First-principles data

With HSE06, we obtain for K2PbSnGeSe4 [Cm] a computed minimum vertical band gap of 1.407 eV and a median optical excitation energy of 4.189 eV. Calculations on C14H24Si2 [C2/m] (under 1 GPa pressure) with AK13 yield a computed minimum vertical band gap of 5.101 eV. In the lab, unstrained Mg3N2 (Ia-3) shows a band gap of 2.8 eV. Calculations on anti-La2O3-type Mg3N2 ((11-20) biaxial strain, ε = -1.5%) with r²SCANh yield a computed minimum vertical band gap of 3.087 eV. Calculations on cubic KNbO3 (under 16 GPa pressure) with PBEsol yield a computed minimum vertical band gap of 2.271 eV. Calculations on ordered MgCu2Si0.5Ge0.5S3Se [Cm] (under 20 GPa pressure) with WC yield a computed minimum vertical band gap of 0.846 eV. Calculations on C6H8O4 [P1] (at 1 GPa) with DD-r²SCANH yield a computed minimum vertical band gap of 7.146 eV. With PBEsol, we obtain for SnPb4S2Te3 [I4mm] (-0.8% biaxial strain in the (001) plane) (remark: doubtful: the gap is so narrow that the bands may be crossed or inverted) a computed minimum vertical band gap of 0.087 eV. With HSE06, we obtain for ordered Sn0.25Ge0.75S0.25Se0.75 [I4mm] a computed minimum vertical band gap of 0.692 eV and a median optical excitation energy of 2.182 eV. With HSE06, we obtain for ordered Zn0.5Hg0.5S0.25Se0.5Te0.25 [Amm2] a computed minimum vertical band gap of 0.676 eV and a median optical excitation energy of 5.285 eV. With rSCAN, we obtain for KGaTe2 [I-42d] (constrained to the AgGaTe2 lattice) a computed minimum vertical band gap of 2.300 eV. With HSE06, we obtain for Pb3Sn2MgS6 [C2/m] a computed minimum vertical band gap of 0.585 eV and a directionally averaged hole effective mass (harmonic mean) of 0.142 m0. In the lab, Sb2S3 (Pnma) at ambient pressure shows a smallest direct gap of 1.72 eV (single crystal, direct, optical absorption). With r2SCAN, we obtain for Sb2S3 [R-3c] (under 1 GPa pressure) a computed minimum vertical band gap of 1.136 eV. With HISS, we obtain for C9H10P2 [P21] a computed minimum vertical band gap of 4.609 eV. Calculations on In2WO6 [I-42m] with HSE06 yield a computed minimum vertical band gap of 3.929 eV. Experimentally, unstrained HgSe (F-43m) has a band gap of 0.0 eV (zero-gap material). Calculations on cinnabar-type HgSe [P3221] (constrained to the HgS lattice) with PBE0@PBE yield a computed minimum vertical band gap of 1.762 eV. With HSE06+D3(BJ), we obtain for C4H6N4O3S2 [P-1] ((100) biaxial strain, ε = -1.5%) a computed minimum vertical band gap of 4.508 eV.